Computed values

We ran PET-OMat-S+D3(BJ) (machine-learned potential) on elpasolite Cs2AgInCl6 (pressurized to 1.5 GPa) and found that its atomic volume is 27.7 Å³/atom. As measured, Cs2AgInCl6 (Fm-3m) at ambient pressure has a volume of 28.68 Å³/atom (213 K, diffraction).